Benchmark for K4P2O6·4H2O (Cc)

Volume: calculated: r2SCAN+rVV10 11.85 Å³/atom; r²SCAN 12.13 Å³/atom | expt.: 12.09 Å³/atom (100 K, diffraction)